r2SCAN meta-GGA gives Zn$_{15}$Lu$_4$ (C2/m) a bulk modulus of 88 GPa. GGA-PBE gives In$_2$RhSm (Cmcm) a bulk modulus of 85 GPa. r2SCAN meta-GGA predicts that TlSbTeSe (P2$_1$/c) has a bulk modulus of 18 GPa. GGA-PBE predicts that In$_3$Pd$_4$Tm (P4/mmm) has a bulk modulus of 112 GPa. When MoSrO4 (I41/a) is measured, the bulk modulus is 73 GPa (from elastic constants compiled in Landolt-Börnstein). r2SCAN meta-GGA predicts that MoSrO$_4$ (P4/nbm) has a bulk modulus of 71 GPa. r²SCAN+rVV10 predicts that Ca2P2Se6 (P21/c) has a bulk modulus of 37 GPa. r2SCAN meta-GGA gives FeMg$_2$RaH$_8$ (P$\bar{3}$m1) a bulk modulus of 54 GPa. GGA-PBE gives Y2Cu3Be14 (R3m) a bulk modulus of 110 GPa. r2SCAN meta-GGA predicts that Ti$_4$Au$_2$HgN$_3$ (R$\bar{3}$m) has a bulk modulus of 161 GPa. r2SCAN meta-GGA gives KLi2LaBi2 (P-3m1) a bulk modulus of 24 GPa. r2SCAN meta-GGA predicts that FeVS2 (P-3m1) has a bulk modulus of 97 GPa. r2SCAN meta-GGA gives CdZn3S4 (Pmn21) a bulk modulus of 73 GPa. r2SCAN meta-GGA gives GdSF (P4/nmm) a bulk modulus of 111 GPa. r2SCAN meta-GGA gives Ir$_2$GdSi (Cmcm) a bulk modulus of 184 GPa. r2SCAN meta-GGA gives Ta2CuBe3 (R-3m) a bulk modulus of 180 GPa. r2SCAN meta-GGA predicts that YRu2B2 (Fddd) has a bulk modulus of 191 GPa. r2SCAN meta-GGA predicts that RuCoThB$_2$ (C2/c) has a bulk modulus of 197 GPa. r2SCAN meta-GGA predicts that IrRhLa$_2$ (Amm2) has a bulk modulus of 87 GPa. r2SCAN meta-GGA gives Pt8In2Si (P4/mmm) a bulk modulus of 220 GPa. GGA-PBE gives Be$_5$MgN$_4$ (P6$_3$mc) a bulk modulus of 191 GPa. r²SCAN+rVV10 predicts that PtF$_4$ (Cmce) has a bulk modulus of 55 GPa. r2SCAN meta-GGA predicts that AgYbSb (Pnma) has a bulk modulus of 61 GPa. r²SCAN+rVV10 predicts that AuSc2F8 (C2/m) has a bulk modulus of 44 GPa. r2SCAN meta-GGA predicts that AlGeSbO6 (P42nm) has a bulk modulus of 235 GPa.